tetragonal La10OSe14 (space group I41/acd, tetragonal) was studied in PBE0, where its unit-cell parameter a equals 15.950 Å and its c equals 21.088 Å. As measured, it has a = 15.92, c = 21.065 Å (293 K, diffraction).

Within revPBE+D3, NaCl-type BaTe is found to have a unit-cell parameter a of 6.959 Å. As measured, it has a = 6.986 Å (NaCl type).

Within optB86b-vdW, spherocobaltite (CoCO3) is found to have a unit-cell parameter a of 4.658 Å and a c of 14.723 Å. Experimentally, it has a = 4.662, c = 14.963 Å (calcite type).

B1 CdO was studied in DFT-r2SCAN, where its unit-cell parameter a equals 4.708 Å. Experimentally, CdO (Fm-3m) has a = 4.7 Å.

rock-salt ZrN (space group Fm-3m) was studied in r2SCAN+D3, where its unit-cell parameter a equals 4.570 Å. Experimentally, it has a = 4.585 Å (NaCl type, single crystal, neutron diffraction).

orthorhombic ZnSO4·7H2O (space group P212121, orthorhombic) was studied in BLYP, where its unit-cell parameter a equals 6.887 Å, its lattice parameter b equals 12.152 Å and its c equals 12.453 Å.

orthorhombic Ta3N5 was studied in rev-vdW-DF2, where its unit-cell parameter a equals 3.889 Å, its lattice parameter b equals 10.279 Å and its c equals 10.299 Å. As measured, it has a = 3.893, b = 10.264, c = 10.264 Å (diffraction, on the paper's own axes).

Within r2SCAN+D3, LiV3O8 (space group P21/m) is found to have a unit-cell parameter a of 6.589 Å, a lattice parameter b of 3.539 Å, a c of 11.672 Å and an angle between the a and c axes of 104.40 degrees.